Sn2Ge2SSe3 in Pm, -3% biaxial strain in the (001) plane, other dimensions held
functional: PBEsol0
computed smallest direct gap: 1.633 eV

GaAl2As3 in #156
functional: HSE06@PBE
computed smallest direct gap: 1.640 eV

Al3P2As in #156, uniaxial [0001] strain of +0.75%
functional: GGA-PBEsol
computed smallest direct gap: 2.367 eV

ordered Hg0.5Zn0.5SnO2 in #44, under 3 GPa
functional: HSE06@PBE
remark: doubtful
computed smallest direct gap: 0.312 eV

Ge2SiN4 in Cc
functional: optB86b-vdW
computed smallest direct gap: 2.574 eV

BiSbSe2Te, two-dimensional crystal, -2% in-plane biaxial strain
functional: PBE0@PBE
computed smallest direct gap: 2.206 eV

ordered W0.5Mo0.5Se0.25S1.75 in #8, biaxially strained by +1% in the (100) plane
functional: GGA-PBE
computed smallest direct gap: 1.233 eV

InAl2P3 in #156, at the lattice parameters of InAl2As3
functional: PBE0@PBE
computed smallest direct gap: 2.819 eV

PbHg5S2Se4 in #8
functional: r²SCAN+rVV10
remark: doubtful: the gap is so narrow that the bands may be crossed or inverted
computed smallest direct gap: 0.287 eV

4H-Si
functional: LDA
computed smallest direct gap: 1.310 eV
measured: Si (Fd-3m): smallest direct gap 3.48 eV

PbZrO3 in #38
functional: r²SCAN
computed smallest direct gap: 3.358 eV

ordered In0.5Al0.5P in #156, at the lattice parameters of GaAlP2
functional: revPBE+D3
computed smallest direct gap: 1.958 eV
measured: In0.5Al0.5P (alloy, F-43m): smallest direct gap 2.61 eV (film, 6e+17 carriers per cm³, p-type cladding layer in laser structure, photoreflectance)

HfGeO4 in #65, at the lattice parameters of HfSiO4
functional: HSE06@PBE
computed smallest direct gap: 3.774 eV

PbSnI4 in R-3m
functional: HSE
computed smallest direct gap: 2.532 eV

CdZn2S2Se in #44
functional: HSE06@PBE
computed smallest direct gap: 2.250 eV

HfSe2 in #122
functional: PBE0@PBE
computed smallest direct gap: 3.963 eV
measured: HfSe2 (1T, P-3m1): smallest direct gap 2.02 eV (reflectivity)